First-principles data

Task: estimate the optPBE-vdW result for SnGe7 (I-42m) (remark: doubtful: it includes the strain energy of another functional's geometry).
Answer: heat of formation 0.0 eV/atom

Q: What does DFT-LDA give for LaGeN2F (Cmcm) (remark: doubtful: it includes the strain energy of another functional's geometry)?
A: The heat of formation is -1.3 eV/atom.

Task: estimate the r2SCAN+SOC result for Cs3In2I5 (C2/m) (remark: doubtful: it includes the strain energy of another functional's geometry).
Answer: heat of formation -1.4 eV/atom

Q: What does HSE06 hybrid DFT give for TaSiP2 (Amm2)?
A: The heat of formation is -0.4 eV/atom.

Task: estimate the DFT-LDA result for Ag5InF8 (C2/m) (remark: doubtful: it includes the strain energy of another functional's geometry).
Answer: heat of formation -1.4 eV/atom

Task: estimate the r2SCAN meta-GGA result for SbAlF6 (R-3).
Answer: heat of formation -3.1 eV/atom

Q: What does GGA-PBEsol give for ScNb2B6 (P6/mmm)?
A: The heat of formation is -0.9 eV/atom.

Q: What does r2SCAN meta-GGA give for Ag4Au4SeS3 (Cm)?
A: The heat of formation is -0.1 eV/atom.

Task: estimate the GGA-PBEsol result for CsInBr2 (C2/c).
Answer: heat of formation -1.3 eV/atom

Task: estimate the HSE06 hybrid DFT result for Heusler MnCo2Sn (remark: doubtful).
Answer: heat of formation -0.2 eV/atom
As measured, MnCo2Sn (Fm-3m) has a formation enthalpy of -62.41 kJ/mol (powder, 298 K, high-temperature direct synthesis calorimetry).

Q: What does HSE06 hybrid DFT give for SrScNiAs2 (I-4m2)?
A: The heat of formation is -1.0 eV/atom.

Task: estimate the r2SCAN meta-GGA result for CrWF6 (R-3) (remark: doubtful: it includes the strain energy of another functional's geometry).
Answer: heat of formation -2.6 eV/atom